Simulation summary

According to r²SCAN+D4, TiOBr in Pmmn has an average volume per atom of 18.9 Å³/atom. In the lab, it shows a volume of 18.77 Å³/atom (diffraction).
At the HSE06 level, TiNa$_{2}$F$_{6}$ in P321, trigonal shows an average volume per atom of 14.2 Å³/atom. In experiments on TiNa2F6 (P-3m1), the volume is 13.93 Å³/atom (diffraction).
According to r2SCAN, PbLa$_{2}$Si$_{2}$ in Cmmm, orthorhombic has an average volume per atom of 26.2 Å³/atom.
At the r2SCAN level, Sr$_{4}$Al$_{2}$O$_{8}$ in P1, triclinic shows an average volume per atom of 15.4 Å³/atom.
At the r2SCAN level, BiTeSe in C2/m, monoclinic shows an average volume per atom of 34.4 Å³/atom.
According to r²SCAN+rVV10, SnCd$_{2}$Se$_{4}$ in I-4, tetragonal has an average volume per atom of 28.2 Å³/atom.
At the r2SCAN level, Ti4VN4 in I4/m shows an average volume per atom of 10.3 Å³/atom.
At the r2SCAN level, InPd$_{4}$Ge in Pnma, orthorhombic shows an average volume per atom of 16.1 Å³/atom.
According to r2SCAN, Bi$_{2}$La$_{3}$Se in P-3m1, trigonal has an average volume per atom of 34.0 Å³/atom.
According to r²SCAN+rVV10, Ga5As3Te2Se in Pmm2 has an average volume per atom of 25.3 Å³/atom.
At the r2SCAN level, ZnBaSbF in P4/nmm, tetragonal shows an average volume per atom of 24.2 Å³/atom. Measurements on it find a volume of 24.08 Å³/atom (293 K, diffraction).
According to HSE06, Mo$_{5}$Au$_{4}$O$_{17}$ in P-1, triclinic has an average volume per atom of 23.4 Å³/atom.
According to r2SCAN, BeLu$_{2}$C$_{2}$ in I4/mmm, tetragonal has an average volume per atom of 14.2 Å³/atom.
According to r2SCAN, GaCo$_{2}$Fe$_{8}$ in R3m, rhombohedral has an average volume per atom of 11.8 Å³/atom.
At the HSE06 level, In$_{4}$Sb$_{2}$Se$_{9}$ in P-3c1, trigonal shows an average volume per atom of 26.8 Å³/atom.
According to r2SCAN, TaMn in Pm-3m has an average volume per atom of 14.1 Å³/atom.
According to HSE06, C$_{6}$N$_{16}$ in P6$_{3}$/m, hexagonal has an average volume per atom of 14.9 Å³/atom.
According to r2SCAN, BaMg5O6 in C2/m has an average volume per atom of 11.5 Å³/atom.
According to r²SCAN+rVV10, Sc4GeTe4 in P41 has an average volume per atom of 26.5 Å³/atom.
According to rev-vdW-DF2, Ag$_{4}$SrSb$_{2}$ in R-3m, rhombohedral has an average volume per atom of 23.1 Å³/atom. In the lab, Ag4SrSb2 (R-3m) shows a volume of 23.19 Å³/atom (295 K, diffraction).
According to r2SCAN, tetragonal Sc2OsAl in P4/mmm, #123 has an average volume per atom of 17.9 Å³/atom.
At the r²SCAN+rVV10 level, Tl$_{3}$AsS$_{3}$ in R3m, rhombohedral shows an average volume per atom of 26.4 Å³/atom. In experiments on Tl3AsS3 (R3m), the volume is 26.41 Å³/atom (diffraction).
According to r2SCAN, MnNi5 in Cmmm has an average volume per atom of 11.0 Å³/atom.
At the HSEsol level, NbTiBiO$_{6}$ in Pna2$_{1}$, orthorhombic shows an average volume per atom of 11.9 Å³/atom.
At the r2SCAN level, ordered Sn$_{0.25}$Si$_{0.75}$O$_{2}$ in P3$_{2}$21, trigonal shows an average volume per atom of 13.8 Å³/atom.
At the r2SCAN level, Zn5Se4S in I-4 shows an average volume per atom of 22.1 Å³/atom.
According to r²SCAN+rVV10, In$_{3}$Li$_{8}$ in R-3m, rhombohedral has an average volume per atom of 18.2 Å³/atom.
At the HSE06+D3 level, WYN$_{3}$ in C2/c, monoclinic shows an average volume per atom of 14.3 Å³/atom.
According to r2SCAN, Hg$_{2}$Ac in P6/mmm, hexagonal has an average volume per atom of 29.2 Å³/atom.
At the r2SCAN level, CuNi$_{4}$Li$_{3}$ in Pmna, orthorhombic shows an average volume per atom of 10.9 Å³/atom.
At the r²SCAN+rVV10 level, Bi$_{2}$In$_{6}$Mn in Amm2, orthorhombic shows an average volume per atom of 26.3 Å³/atom.
At the r2SCAN level, Bi10Te3 in R-3m shows an average volume per atom of 35.6 Å³/atom.